formula	symmetry	case	theory	result	observed
La4 N7 Ni1 Ti2	Immm	-	r2SCAN	E_f -1.54 eV per atom	-
As1 Co4 Mn2 Si1 (113) surface	P4/mmm	-	r2SCAN	surface energy σ 2.10 J m-2	-
Cr1 N9 Ta17	P1	-	r2SCAN	net spin moment 0.00 μB/atom	-
Be1 Mg1 Se2	I4̄2d	-	r2SCAN	E_f -1.16 eV per atom	-
NdTiTe3	Pnma	-	HSE06+D3	ρ 7.38 g/cm^3	-
simple cubic tin	-	-	r2SCAN	volume 28.5 Å3/atom	Sn (I41/amd): volume = 27.06 Å³/atom (298 K, diffraction)
Ni1 Te4 Ti1	P2₁/m	-	r2SCAN+rVV10	ρ 6.67 g/cm^3; decomposition energy ΔEd (compound minus competing phases) 44 meV per atom; cohesive energy 3.80 eV per atom; N(EF) 0.38 per eV per atom	-
Ca2FeTcO6	R-3	-	r2SCAN+U	calculated band gap 0.00 eV	-
C1 O5 Zn3	C2	-	r2SCAN+rVV10	E_f -1.44 eV per atom	-
BeGeW2Te6	P-1	-	r2SCAN+rVV10	volume 27.2 Å3/atom	-
Fe1 Ge1 S2	Pnma	-	r2SCAN+rVV10	volume 21.0 Å3/atom	-
chalcopyrite LiInSe2	I-42d	gap: G0W0, wavelength: 589, thickness: 500	r2SCAN with independent particles and G0W0's gap	polarization anisotropy of the absorption onset 0.07 eV; α at λ = 589 nm 0.00 per μm; maximum theoretical power conversion efficiency (PCE) of a solar absorber layer 500 nm thick 3.0 %; ion-clamped dielectric constant within the independent-particle approximation (IPA) 5.02; constringence 13.3	-